Benchmark for RbLiZn2O3 (P42/mnm)

Volume. Calculations give 12.97 Å³/atom with DFT-r2SCAN and 12.79 Å³/atom with r²SCAN+rVV10. Experiment gives 13.08 Å³/atom (diffraction).